At the optPBE-vdW level, orthorhombic ordered Mo$_{0.5}$W$_{0.5}$Cr$_{2}$ [Pmma, No. 51] ((2,2) superlattice) shows a density of states within about 0.4 eV of the Fermi level of 1.352 states/eV per atom.

At the DFT (LDA) level, tetragonal Cu$_{3}$Sn [I4/mmm, No. 139] shows a density of states within about 0.4 eV of the Fermi level of 0.264 states/eV per atom.

At the DFT-HSE06 level, tetragonal Ta$_{4}$W$_{2}$TiAl [P4/mmm, No. 123] ((2,2) superlattice) shows a density of states within about 0.4 eV of the Fermi level of 0.707 states/eV per atom.

According to optPBE-vdW, tetragonal molybdenum digermanide has a density of states within about 0.4 eV of the Fermi level of 0.287 states/eV per atom.

According to WC, tetragonal ordered ZrVGe$_{0.5}$Si$_{0.5}$ [P4mm, No. 99] has a density of states within about 0.4 eV of the Fermi level of 0.526 states/eV per atom.

According to DFT-PBEsol, rhombohedral V$_{3}$Cr$_{3}$Sn$_{2}$ [R32, No. 155] ((1,1) superlattice) has a density of states within about 0.4 eV of the Fermi level of 0.724 states/eV per atom and a highest zone-centre vibration of the computed cell of 293.5 cm⁻¹.

According to SOGGA, hexagonal ZnCrN$_{2}$ [P6$_{3}$mc, No. 186] has a density of states within about 0.4 eV of the Fermi level of 0.106 states/eV per atom.

At the DFT-PBEsol level, A15 trichromium silicide shows a density of states within about 0.4 eV of the Fermi level of 0.679 states/eV per atom.

According to v2-sregTM, tetragonal PdCu$_{3}$ [I4/mmm, No. 139] has a density of states within about 0.4 eV of the Fermi level of 0.329 states/eV per atom.

At the DFT-PBEsol level, TaNbFe [Fmmm] (remark: doubtful: the average over energy may be far from the value at the Fermi level itself, and can even change the other way) shows a density of states within about 0.4 eV of the Fermi level of 1.164 states/eV per atom.

According to DFT-PBEsol, tetragonal La$_{2}$Rh$_{4}$Si$_{4}$ON [P4/mmm, No. 123] ((1,1) superlattice) has a density of states within about 0.4 eV of the Fermi level of 0.395 states/eV per atom.

According to vdW-DF3-opt1, C15 TaV$_{2}$ [Fd$\bar{3}$m, No. 227] has a density of states within about 0.4 eV of the Fermi level of 1.284 states/eV per atom, a shear modulus (Hill average) of 38.55 GPa, a Young's modulus (Hill average) of 109.0 GPa, an elastic constant C11 of 272.7 GPa, an elastic constant C12 of 180.7 GPa and an elastic constant C44 of 34.26 GPa. Experimentally, it has a shear modulus of 47.8 GPa (10 K, resonant ultrasound spectroscopy). Experimentally, TaV2 (alloy, Im-3m) has a Young's modulus of 143.8 GPa (295 K, resonant ultrasound spectroscopy).

According to DFT-r2SCAN, InTe [P63/mmc] has a density of states within about 0.4 eV of the Fermi level of 0.310 states/eV per atom.

According to r2SCAN+rVV10, orthorhombic NbNiGe [Pnma, No. 62] has a density of states within about 0.4 eV of the Fermi level of 0.586 states/eV per atom.

According to DFT-PBEsol, monoclinic MoFe$_{3}$Co [Cm, No. 8] has a density of states within about 0.4 eV of the Fermi level of 0.950 states/eV per atom, a spin polarisation near the Fermi level of -25.68 % and a largest spin moment on one atom of 2.268 μB.

According to HISS, trigonal ordered Ta$_{0.5}$Nb$_{0.5}$PtSe$_{3}$Te [P3m1, No. 156] ((2,2) superlattice) has a density of states within about 0.4 eV of the Fermi level of 0.273 states/eV per atom.